First-principles data

LDA run on ordered In0.5Ga0.5N [Pmn21] finished: calculated Eg = 0.56 eV [expt.: In0.5Ga0.5N (alloy, wurtzite, P63mc): band gap = 1.75 eV (film, 295 K, optical absorption)]
GW (G0W0@PBE) run on ordered Si0.75Sn0.25 [P-4m2], (001)-plane biaxial strain: +1.6%, cell clamped out of plane finished: calculated Eg = 0.72 eV
GGA-PBE run on Al2YLuO6 [P-3m1], with the lattice vectors of LaYAl2O6 finished: calculated Eg = 3.01 eV
AM05 run on rock-salt MoC finished: calculated Eg = 0.00 eV [expt.: band gap = 0 eV (NaCl type, a metal, no gap)]